First-principles data

When KFe₂IO₆ in R3 is calculated with SevenNet-0 (machine-learned potential) (remark: doubtful: the cell is unstable against strain in DFT), the bulk modulus is 56 GPa.

We ran HSE06 on Ba₂PtZnN in P4/mmm and found that its density of states within about 0.2 eV of the Fermi level is 0.543 states/eV per atom.

When 3R beta-CuCNS in R3m is calculated with GGA-PBEsol, the volume is 17 Å³/atom. As measured, CuCNS (Pbca) has a volume of 16.53 Å³/atom (diffraction).

When Mg₄Zn₄S₅Se₃ in P3m1 is calculated with PET-MAD-S 1.6 (machine-learned potential), the elastic constant C44 is 18.79 GPa, the Poisson's ratio (Hill average) is 0.324, the longitudinal speed of sound in a polycrystal is 5.110 km/s, the transverse speed of sound in a polycrystal is 2.610 km/s and the elastic Debye temperature is 309.1 K.

When RbCdYBr₆ in P312 is calculated with GGA-PBEsol, the bulk modulus is 12 GPa.

When K₂BaCd₂O₄ in C2/m is calculated with GGA-PBEsol, the elastic Debye temperature is 270.2 K.

We ran evGW@r²SCAN on Rb₂PdF₂Cl₂ in Pmm2 and found that its computed smallest direct gap is 5.980 eV.

We ran r²SCAN on Ag₄Ge₂S₂Te₃Se in P1 and found that its lowest optical phonon at the zone centre (negative if imaginary) is 21.64 cm⁻¹.